## HfUN2 (space group P4/mmm)
r²SCAN results
mean atomic volume: 12.9 Å³/atom

## HfIr8 (space group I4/mmm)
GGA-PBEsol results
mean atomic volume: 14.6 Å³/atom

## LaNi3Si2 (space group P6_3/mmc)
SevenNet-l3i5 (machine-learned potential) results
mean atomic volume: 15.4 Å³/atom

## Sr2CuO2Br (space group R-3m)
r²SCAN results
mean atomic volume: 22.3 Å³/atom
measured: volume = 22.21 Å³/atom (diffraction)

## PdPt3Te5Se3 (space group R3)
GGA-PBEsol results
mean atomic volume: 22.0 Å³/atom

## Ca2LaY (space group P4mm)
r²SCAN results
mean atomic volume: 39.1 Å³/atom

## BiSb3Si6S18 (space group P3)
HSE results
mean atomic volume: 27.3 Å³/atom

## Cu2SiSeTe2 (space group Cmc2_1)
GGA-PBEsol results
mean atomic volume: 23.6 Å³/atom